CdZnO2 (cadmium zinc oxide) (space group No. 156) by PET-OMAD-S (machine-learned potential) -> atomic volume 13.8 Å³/atom
LiIrIn2 intermetallic (space group No. 225) by GGA-PBEsol -> atomic volume 16.7 Å³/atom [lab value: volume = 16.88 Å³/atom (diffraction)]
cubic indium phosphide (space group No. 216), -0.5% biaxial strain parallel to (001) by PBE0@PBE -> theoretical bandgap 1.99 eV [lab value: unstrained InP (cubic (-43m), F-43m): band gap = 1.35 eV]
Hf2CN (space group No. 187) by SevenNet-l3i5 (machine-learned potential) -> atomic volume 12.3 Å³/atom
wurtzite zinc selenide (space group No. 186) by WC -> atomic volume 23.0 Å³/atom [lab value: volume = 22.39 Å³/atom (diffraction)]
RuS2 (ruthenium disulfide) (space group No. 136) by MACE-MPA-0 (machine-learned potential) -> atomic volume 17.5 Å³/atom [lab value: RuS2 (Pa-3): volume = 14.72 Å³/atom (diffraction)]
Ag3Sb (silver antimonide) (space group No. 164) by LDA -> average DOS within approximately ±0.2 eV of the Fermi level 0.306 states/eV per atom
PdCu2Sn intermetallic (space group No. 187) by PET-OMat-S (machine-learned potential) (remark: without LO-TO splitting) -> ω_max(Γ) 261 cm-1
Li2CP2 (space group No. 139) by GGA-PBEsol -> atomic volume 23.5 Å³/atom
L10 PtZn, at 5 gigapascals by GGA-PBEsol -> elastic stiffness coefficient c13 199.0 GPa, elastic stiffness coefficient c33 268.3 GPa, elastic stiffness coefficient c44 102.6 GPa, Poisson's ratio from the Hill-averaged bulk and shear moduli 0.342, isotropic aggregate VP 4.624 km s⁻¹, transverse elastic wave velocity in the polycrystal 2.267 km s⁻¹
MoW2 (space group I4/mmm), on the lattice of NbW2 by LDA -> Debye temperature derived from elastic moduli 376.5 K
GaAl2P2Sb (space group No. 8) by PET-OMat-S (machine-learned potential) -> softest optical mode frequency at q = 0 (negative if unstable) 78.59 cm-1